First-principles data

Li4NiN2 in Immm by DFT-r2SCAN (remark: not the ground state) => bulk modulus 53 GPa
TiVPt₁₄ in Imm2 by SevenNet-0 (machine-learned potential) => bulk modulus 248 GPa
Mg₄IrPdIn₂ in P6̄m2 by DFT-r2SCAN => bulk modulus 84 GPa
TiRu4Al3 in Cmcm by MACE-MPA-0 (machine-learned potential) => bulk modulus 193 GPa
RuPd₃Ni₂Si₃ in Amm2 by DFT-HSE06 => bulk modulus 208 GPa
AlPO₂Se₂ in P1 by DFT-PBEsol => bulk modulus 24 GPa
Zn3N2 in R-3c by DFT-PBEsol => bulk modulus 153 GPa
MgMnCuPt in F-43m by DFT-PBEsol (remark: not the ground state) => bulk modulus 130 GPa
Pt₂Pd₃Si₄ in P3m1 by PET-OMat-S (machine-learned potential) => bulk modulus 124 GPa
Pd₂CuIn in P4/mmm by DFT-r2SCAN => bulk modulus 153 GPa
HgF₂ in Pnma by DFT (LDA) => bulk modulus 123 GPa [experiment: HgF2 (Fm-3m): bulk modulus 94.4 GPa (powder, high-pressure X-ray diffraction)]
Pt3Al5 in Cmmm by SevenNet-l3i5 (machine-learned potential) => bulk modulus 145 GPa
Ag₄IrCu₃ in C2/m by SevenNet-0 (machine-learned potential) => bulk modulus 117 GPa
TiMo₅ in Cmmm, in the HfMo₅ lattice by PET-OMat-S (machine-learned potential) => bulk modulus 186 GPa
InAl₃P₂Sb₂ in Cmm2 by DFT-PBEsol => bulk modulus 63 GPa
Al₃Se₂S in P3m1 by r2SCAN+D3(BJ) => bulk modulus 32 GPa